Simulation summary

Calculations on Fe substituting for Ni in Ni (Fm-3m) (1 in 27) with DFT-PBE yield a substitution energy of -0.42 eV.
As measured, LaRu2Si2 (I4/mmm) has a = 4.22, c = 9.951 Å (diffraction). With DFT-PBEsol, we obtain for tetragonal LaRu₂Si₂ (I4/mmm) a lattice constant a of 4.198 Å and a lattice constant c of 9.847 Å.